First-principles data

Mg2ZnO3 in P-3m1 (-1% biaxial strain in the (0001) plane) was studied in BLYP, where its atomic volume equals 12 Å3/atom.

Within PBEsol, SnSiO4 in Cmmm (-1.2% biaxial strain in the (010) plane) is found to have a min. optical phonon freq. at Γ (imag. as negative) of 108.1 cm-1.

Sn6Cu5Pt in C2/m, No. 12 ((001) plane strained biaxially by +1%) was studied in PBE, where its near-Fermi-level density of states (DOS, window half-width ≈ 0.4 eV) equals 0.335 states/eV per atom.

NbV2TaSi4 in Pmmm, No. 47 was studied in r²SCAN, where its near-Fermi-level density of states (DOS, window half-width ≈ 0.2 eV) equals 0.585 states/eV per atom.

Ta3Nb5 in Pmmm was studied in PBEsol, where its formation energy from the elements equals 0.0 eV atom⁻¹.

Zn3Hg3TeS2Se3 in P31m, No. 157 was studied in PET-OMat-S (machine-learned potential), where its formation energy from the elements equals -0.4 eV atom⁻¹.

Within PBE, IrPt in R-3m is found to have a near-Fermi-level density of states (DOS, window half-width ≈ 0.2 eV) of 1.309 states/eV per atom and an average vF of 4.911 10⁵ m/s.

Within PBEsol, corundum-type In2O3 in R-3c (+2.25% uniaxial strain along [11-20], other dimensions held) is found to have a mean NN distance of 2.146 Å, a shortest O nearest-neighbour distance of 2.145 Å and a longest center-to-vertex distance in the O coordination polyhedron of 2.288 Å.

Within PBE, RuSe2 in Pnnm is found to have a GH of 82.31 GPa and a VRH Young's modulus of 203.5 GPa.

Within PBEsol, PtPd2Cs2S4 in Fmmm, No. 69 (remark: doubtful) is found to have a hole effective mass (harmonic mean over directions) of 3.292 m0.

ZrHfO4 in P4/mmm, No. 123 (at 2 gigapascals) was studied in PET-MAD-S 1.6 (machine-learned potential), where its atomic volume equals 11 Å3/atom.

Within PBE, Ba3HfTi2O9 in P4mm (-2% uniaxial strain along [001]) is found to have an a-axis lattice constant of 4.108 Å, a lattice constant c of 12.08 Å, a density of 6.761 g/cm3, a mean NN distance of 2.176 Å, a shortest Hf nearest-neighbour distance of 2.054 Å and a longest center-to-vertex distance in the Hf coordination polyhedron of 2.126 Å.

Within PET-OMat-S+D3(BJ) (machine-learned potential), B2NP in P-6m2, No. 187 (at 1 gigapascals) is found to have an atomic volume of 12 Å3/atom.

MgCs2H2F2 in I4/mmm, No. 139 (uniaxial strain ε = +1.5% along [001]) was studied in PET-MAD-S 1.6 (machine-learned potential), where its atomic volume equals 19 Å3/atom.

Al3GaCdZnO8 in R3m, No. 160 ((0001) plane strained biaxially by -1.5%) was studied in PBEsol, where its calculated VBM–CBM gap equals 2.9 eV.

A two-dimensional (2D) nanosheet of W2Se3S was studied in GFN1-xTB (tight binding), where its in-plane ⟨Y2D⟩ equals 108.6 N/m.

Within r²SCAN, Al2MnO4F in P32, No. 145 is found to have a magnetization M of 0.5 μ_B/atom.

Within PBEsol, NiTi5BSi2 in Amm2, No. 38 is found to have an a-axis lattice constant of 3.325 Å, a b of 11.27 Å, a lattice constant c of 6.475 Å, a density of 4.997 g/cm3, a mean NN distance of 2.377 Å and a shortest B nearest-neighbour distance of 2.112 Å.

CuCoGeSi in Pmc21, No. 26 (uniaxial strain ε = -2.4% along [010]) was studied in PBEsol, where its atomic volume equals 13 Å3/atom.

cubic CaF2 was studied in LDA, where its min. optical phonon freq. at Γ (imag. as negative) equals 279.1 cm-1 and its average high-frequency dielectric constant equals 2.363. Experimentally, it has an electronic permittivity of 2.06 (fluorite, at optical frequencies).

Within LDA, CaAl2HfO6 in P4/mmm is found to have an atomic volume of 9 Å3/atom.

Within SevenNet-0 (machine-learned potential), Cu2InAlO4 in C2/m (+1.5% shear strain between [001] and [010]) is found to have an energy difference ΔE with respect to the unstrained lattice of 0.528 meV atom⁻¹ and a shear stress σs of 0.920 GPa.

Within rVV10, zinc-blende CdSe in F-43m, No. 216 (+1% [110] uniaxial strain, lateral dimensions fixed) is found to have a calculated minimum direct band gap of 0.157 eV. Experimentally, unstrained CdSe (zincblende, F-43m) has a band gap of 1.7 eV (300 K).

Within PBEsol, Sr2ZrHfO6 in P4mm is found to have an atomic volume of 14 Å3/atom.

Mo2SSe2Te in P21/m, No. 11 ((001) plane strained biaxially by +2.4%) was studied in r2SCAN+D3(BJ), where its longest center-to-vertex distance in the Te coordination polyhedron equals 2.735 Å and its (001) out-of-plane strain equals -1.679 %.

Within PW91, ZnGeO2 in P4/nmm, No. 129 (remark: doubtful: it includes the strain energy of another functional's geometry) is found to have a formation energy from the elements of -1.1 eV atom⁻¹.

Within PBEsol, TiZrO4 in P-4m2, No. 115 is found to have a formation energy from the elements of -3.2 eV atom⁻¹. When TiZrO4 (alloy, Pbcn) is measured, the formation enthalpy is -2024 kJ/mol (298 K, oxide-melt solution calorimetry).

Within PBE, Co9Rh2Ir in P-62m, No. 189 ((0001) plane strained biaxially by +1.5%) is found to have a spin polarization P close to the Fermi level of -35.65 %, a largest atomic spin magnetic moment of 1.785 Bohr magnetons, an energy difference ΔE with respect to the unstrained lattice of 7.136 meV atom⁻¹ and a mean in-plane normal stress in the tension-positive convention of 6.459 GPa.

Within PBEsol+D3(BJ), In2GaAs3 in P3m1, No. 156 is found to have an atomic volume of 26 Å3/atom.

Within r2SCAN+rVV10, HfMoSeTe3 in P3m1 is found to have a near-Fermi-level density of states (DOS, window half-width ≈ 0.2 eV) of 0.215 states/eV per atom.

Within PBE, Hf2CoNi3Si4 in C222 (-0.75% biaxial strain in the (100) plane) is found to have an atomic volume of 13 Å3/atom.

Within PBEsol, ZnCd2MgS4 in P3m1, No. 156 is found to have a formation energy from the elements of -0.8 eV atom⁻¹.